Simulation summary

Formula; Space group; experiment; Theory; Volume [Å³/atom]
K2P2S6; #71; -; r2SCAN+rVV10; 25
MnZnSe2; #122; -; r2SCAN+rVV10; 23
LiCoBeH6; F-43m; -; r2SCAN meta-GGA; 6
GdCrO3; Pnma; volume 11.13 Å³/atom (diffraction); r2SCAN+U; 11
Fe2K3S4; #1; -; r2SCAN meta-GGA; 27
Ti3Ba5O11; #44; -; r2SCAN meta-GGA; 15
MgHfBi; P4/nmm; -; DFT (PBE); 24
Cr2FeS4; #12; Cr2FeS4 (Fd-3m): volume 17.83 Å³/atom (diffraction); r2SCAN+rVV10; 16
AlRhLu; #62; -; r2SCAN meta-GGA; 18
FeSb2O6; #162; -; r2SCAN+U; 12
InCd2CuSe4; #121; -; r2SCAN meta-GGA; 27
Al2CuGd; #166; -; r2SCAN meta-GGA; 18